DFT results

Au4Li (No. 139) by PET-OMat-S (machine-learned potential) => bulk elastic modulus 89 GPa
rutile GeO2, -0.8% uniaxial strain along [001] by PBEsol+D3(BJ) => volume 9.4 Å3/atom [experiment: unstrained GeO2 (P42/mnm): volume = 9.26 Å³/atom (diffraction)]
LiRh2Si (No. 225) by HISS (remark: without LO-TO splitting) => highest optical phonon frequency at Γ 518 cm-1
KAlSnO4 (No. 82) by r2SCAN+D3(BJ)-ATM => conduction-band effective mass 0.50 m0
K2Ca2BiAs (No. 99), +1.5% biaxial strain in the (001) plane by r2SCAN (remark: without LO-TO splitting) => highest optical phonon frequency at Γ 205 cm-1
Ca2MgSe3 (No. 9) by PBEsol => relative permittivity ε_r (electronic contribution, averaged over directions) 4.260, direction-averaged n(0) 2.064
Cd3Pb2STe4 (No. 160) by r2SCAN => harmonic mean of the directional hole effective masses 0.376 m0
Li2BaGeSe2S2 (Fmm2), on the lattice of Li2PbGeSe2S2 by G0W0+BSE => n_BSE(589 nm) 2.424
Ca2TaNbO7 (No. 8) by r2SCAN => mean Nb–neighbor distance (4 nearest neighbors) 1.874 Å, mean Ta–neighbor distance (4 nearest neighbors) 1.880 Å
VB2 (No. 166) by PET-OMat-S (machine-learned potential) => frequency of the lowest Γ-point optical mode (negative values denote imaginary frequencies) 280.5 cm-1
Na2LiSb (No. 194) by PBEsol => frequency of the lowest Γ-point optical mode (negative values denote imaginary frequencies) 52.98 cm-1
Li3CeBi2 (No. 164), -0.75% biaxial strain in the (10-10) plane by HSE06 => calculated bandgap energy 0.23 eV